CHGNet 0.3.0 (machine-learned potential) gives the (11-20) facet of CuFe [R-3m] (film thickness 7.4 Å) a surface energy of 1.44 J/m². HSE06 gives MgZnTe2 [R3m] a calculated band gap of 2.32 eV. PET-OMat-S (machine-learned potential) gives an iridium atom occupying a rhodium lattice site in Li2RhGa [F-43m] (1/8 substitution) a substitution energy of 0.17 eV. PBEsol predicts that Cl substituting for O (4-fold site) in SrPbTi2O6 [P4mm] (16.7% Cl) has a net spin moment of the cell of 0.912 μB and a largest spin moment on one atom of 0.609 μB. PBEsol gives the (11-20) surface of Hf2CH [R-3m] (9.8 Å film) a surface energy of 2.94 J/m². PET-OMat-S (machine-learned potential) gives the (111) facet of CuRu3 [Pm-3m] (film thickness 6.5 Å) a surface energy of 1.88 J/m². PET-OMat-S (machine-learned potential) gives a neutral cesium vacancy (site 3 of 3) in CsMnCl3 [R3m] (30-atom supercell, referenced to the pure elements) a defect formation energy of 3.60 eV. PBE predicts that Zr substituting for La in La [I4/mmm] (1 in 36) has a density of states within about 0.4 eV of the Fermi level of 1.524 states/eV per atom. revTPSS gives Pd a Drude plasma energy (mean over directions) of 7.483 eV and a resistivity times mean free path, ρλ (mean over directions) of 4.147 10⁻¹⁶ Ω m². When it is measured, the plasma energy is 6.5 eV (crystalline, Drude fit). r2SCAN predicts that the (110) facet of InP (film thickness 4.2 Å) has an electron affinity of 3.53 eV. When it is measured, the electron affinity is 4.4 eV ((110) face, derived from the photoelectric threshold). PBE+D3(BJ) gives a selenium atom occupying a chlorine lattice site (site 1 of 2) in Rb4HCl3 [P4/mmm] (1/12 substitution) a net spin moment of the cell of 1.001 μB and a largest spin moment on one atom of 0.313 μB. LDA gives the (010) surface of PdAuSn8 [C222] (17.6 Å film) (remark: doubtful: it includes the strain energy of another functional's geometry) a surface energy of 0.46 J/m². LDA predicts that the (110) facet of TiW6 [C2/m] (film thickness 4.3 Å) (remark: doubtful: it includes the strain energy of another functional's geometry) has a surface energy of 3.97 J/m². PBEsol predicts that the (11-20) facet of InBP2 [R3m] (film thickness 7.4 Å) (remark: doubtful: it includes the strain energy of another functional's geometry) has a surface energy of 0.26 J/m². PBE+D3(BJ) predicts that NbSeSBr2 [P-1] has a calculated band gap of 1.22 eV. LDA gives the (010) surface of β-Mn2V2O7 [C2/m] (4.3 Å film) an ionization potential of 4.73 eV. In the lab, Mn2V2O7 (phase not stated) shows an ionisation energy of 5.5 eV (film, n-type, undoped, UPS). AM05 predicts that the neutral molybdenum self-interstitial in KAlMo2O8 [P-3m1] (simulation box of 36 atoms) has a calculated widest gap near the Fermi level of 1.881 eV and a calculated gap between filled and empty levels of 0.460 eV. PBEsol gives the (11-20) facet of Pb5S3Te2 [R-3m] (film thickness 6.5 Å) a surface energy of 0.55 J/m². PBE gives V6HgGe [Pm-3] a volume of 14.4 Å³ per atom. PBE predicts that a (110) film of ScAg (about 12 Å thick, with Cd for the outermost Sc) has a work function of 3.98 eV. PBEsol predicts that the (110) surface of 3C-SiC [F-43m] (4.6 Å film, hydrogen-capped) has a calculated smallest direct gap of 2.756 eV. Measurements on bulk SiC (3C, F-43m) find a smallest direct gap of 6.0 eV (298 K). PBEsol predicts that the (010) surface of La3Pb7 [Cmmm] (13.0 Å film) has a mean distance to the nearest neighbour of 3.335 Å, a distance between the film's outermost nuclei of 10.12 Å and a shortest distance between two atoms of 3.298 Å. PBEsol predicts that a neutral interstitial hydrogen atom in Mg3CdF8 [Pmmm] (simulation box of 36 atoms) has a largest shift of a host atom of 0.680 Å. PBE predicts that Hf5CP3N [Cm] has a density of states within about 0.4 eV of the Fermi level of 0.342 states/eV per atom and an energy of mixing from Hf5CN4 and Hf5CP4 in the I4/m structure of 121.9 meV/atom. PBEsol predicts that a neutral indium-on-gallium antisite defect in Li3InGa [R3m] (35-atom supercell, referenced to the pure elements) has a defect formation energy of -0.02 eV. PET-MAD-S 1.6 (machine-learned potential) predicts that the (11-20) facet of InGa2As3 [P3m1] (film thickness 8.2 Å) has a surface energy of 0.58 J/m². PBE+D3(BJ) predicts that GeCr2SiTe6 [R3] has a lattice constant a of 6.791 Å, a lattice constant c of 19.85 Å, a density of 6.098 g/cm³, a mean distance to the nearest neighbour of 2.554 Å and a mean spacing of the layers of 6.616 Å. PBE predicts that Co2SbAsS2 [P21] has a hole mass (harmonic mean over directions) of 0.526 m_e. PBE gives the (001) facet of PdF2-type MgF2 (film thickness 5.0 Å) an ionization potential of 8.29 eV. vdW-DF predicts that a nickel atom occupying a zinc lattice site (site 1 of 2) in MgZn3O4 [I-42m] (1/12 substitution) has a net spin moment of the cell of 2.063 μB and a largest spin moment on one atom of 1.570 μB. r2SCAN predicts that In2TaVO8 [Amm2] (remark: doubtful) has a mean electron mass of 2.47 electron masses. MACE-MPA-0 (machine-learned potential) predicts that NbW4 [Fmmm] (remark: without LO-TO splitting) has a top optical phonon of 220 cm⁻¹.